DFT results

cubic K$_2$PdBr$_6$ by HSE06 → calculated direct band gap 1.19 eV
CrCl3 (R-3c) by HSE06 → calculated direct band gap 2.51 eV [experiment: CrCl3 (monoclinic layered, C2/m): optical gap = 3.1 eV (optical transmission)]
GdCdAlTiO$_6$ (Pc) by r²SCANh → calculated direct band gap 4.51 eV, mass per unit volume 6.88 g/cm3
LaAl(BO$_3$)$_2$ (R32) by HSE06 → calculated direct band gap 6.56 eV, mass per unit volume 4.44 g/cm3, decomposition energy (negative if stable) 84 meV per atom
Na2PtTe2 (Cmc21) by HSE06 → calculated direct band gap 2.02 eV
KLaPd$_2$O$_4$ (P4/mmm) by HSE06 → calculated direct band gap 1.82 eV
SiTeS (R$\bar{3}$) by HSE06 → calculated direct band gap 2.96 eV
CaSO$_4$ (P$\bar{6}$m2) by HSE06 → calculated direct band gap 5.14 eV